Simulation summary

* rhombohedral AgYF2I2 [R3m]: optB88-vdW cell volume per atom 27.3 Å^3/atom
* tetragonal MnFe2Ni2 [P4/mmm], uniaxial [001] strain of -0.75%: PET-OMat-S (machine-learned potential) cell volume per atom 11.2 Å^3/atom
* rhombohedral ordered Hf0.6Zr0.4C [R-3m], uniaxial [0001] strain of -1%: PBEsol near-Fermi-level density of states (DOS, window half-width ≈ 0.2 eV) 0.146 states/eV per atom, strain-induced change in total energy 1.619 meV atom⁻¹, uniaxial tensile stress (negative in compression) -4.082 GPa
* Co [Fm-3m]: RPBE cell volume per atom 11.2 Å^3/atom [lab value: volume 11.17 Å³/atom (diffraction)]
* orthorhombic ordered GaP0.5As0.5 [Pmn21], with the lattice vectors of In2PAs: r2SCAN Hill shear modulus 33.73 GPa, VRH-averaged elastic modulus E 65.67 GPa, polycrystalline longitudinal elastic wave velocity v_l 4.181 km s⁻¹, speed of sound (shear waves, polycrystal) 2.995 km s⁻¹, Θ_D (elastic) 321.3 K
* NaCl-type BaTe: GW (G0W0 from PBE) theoretical E_gap 2.54 eV
* trigonal Sn5Ge3Si4 [P3m1], uniaxial [1-100] strain of -1.5%: PBEsol mean ε_trans 0.417 %
* cubic K4SnS4 [P-43m]: PET-MAD-S 1.6 (machine-learned potential) frequency of the lowest Γ-point optical mode (negative values denote imaginary frequencies) 65.57 cm⁻¹
* GaAsP2, 2D sheet, +0.75% uniaxial strain along the shortest lattice vector: PBE strain-induced change in total energy 0.388 meV atom⁻¹, uniaxial stress (tension positive) 0.551 N/m
* CsRbPb2Cl6 [P4/mmm]: PET-OMat-S+D3(BJ) (machine-learned potential) formation energy -1.75 eV/atom
* WMo [Cmmm]: PBEsol near-Fermi-level density of states (DOS, window half-width ≈ 0.2 eV) 0.526 states/eV per atom, average electron speed at the Fermi level 7.993 10⁵ m/s, ΔE (vs. Ama2 phase) -96.00 meV atom⁻¹
* hexagonal BaAuBi [P63/mmc], with the lattice vectors of BaAgBi: PBEsol bulk modulus 42 GPa